Te₂O₅ (C2/c, no. 15) | hybrid DFT (HSE06) | V/N 13 Å3/atom; vs observed: Te2O5 (P21): volume 13.85 Å³/atom (diffraction)
Ba₂SiO₄ (P2₁3, no. 198) | r2SCAN0 | V/N 19 Å3/atom; vs observed: Ba2SiO4 (Pnma): volume 15.84 Å³/atom (diffraction)
K₄BeP₁₄ (P1, no. 1) | LAK | V/N 27 Å3/atom
LiBe3B4N (P-6m2) | DFT (r2SCAN) | V/N 8 Å3/atom
ZnGaAl₂ (P4/mmm, no. 123) | r2SCAN+rVV10 | V/N 16 Å3/atom
GeO₂ (P2/m, no. 10) | hybrid DFT (HSE06) | V/N 10 Å3/atom; vs observed: GeO2 (P42/mnm): volume 9.23 Å³/atom (diffraction)
Rb₂Na₂Se (R3̄m, no. 166) | DFT (r2SCAN) | V/N 49 Å3/atom
inverse trirutile Cr₂WO₆ | r2SCAN+U | V/N 10 Å3/atom; vs observed: volume 10.35 Å³/atom (diffraction)
CoNiSi₄ (P4/mmm, no. 123) | DFT-PBEsol | V/N 13 Å3/atom
Li₂NiSi₂ (I4₁/amd, no. 141) | hybrid DFT (HSE06) | V/N 16 Å3/atom
orthorhombic ZnSnN2 (Pna21) | DFT (r2SCAN) | V/N 13 Å3/atom
Ba2Se7O16 (P1) | DFT (r2SCAN) | V/N 18 Å3/atom
ZnSb₂Se (R3m, no. 160) | hybrid DFT (HSE06) | V/N 30 Å3/atom
SbSiTe₃ (P3̄1c, no. 163) | HSE06+D3 | V/N 30 Å3/atom
Mo₂SiSe₂S₄ (Pc, no. 7) | optB86b-vdW | V/N 24 Å3/atom
Sc₂NS (R3̄m, no. 166) | DFT (r2SCAN) | V/N 14 Å3/atom